| Compound | Space group | Functional | Result | measured |
|---|---|---|---|---|
| ZnGa4ON4 | P63mc | hybrid DFT (HSE06) | calculated least direct gap 2.64 eV; calculated band gap with spin-orbit coupling 2.63 eV | - |
| Ga3AlN4 | P-43m | hybrid DFT (HSE06) | calculated least direct gap 3.63 eV; calculated band gap with spin-orbit coupling 3.63 eV; density 5.45 g/cm³; energy above competing phases 15 meV/atom | Al0.25Ga0.75N (alloy): optical gap 4.2 eV (film, nanostructure, 10 K, approximate absorption edge, waveguide layer in GaN quantum dot heterostructure, photoluminescence excitation); Ga3AlN4 (alloy, P63mc): band gap 3.95 eV (film, 106 nm, 300 K, spectroscopic ellipsometry) |